DFT results

Na7Co2O6 in C2/c
functional: r2SCAN0
spin moment of Co: 2.84 μB
spin moment of O: 0.31 μB

C15 NdPt2
functional: revPBE+D3
lattice constant a: 7.684 Å
experiment: a = 7.694 Å (diffraction)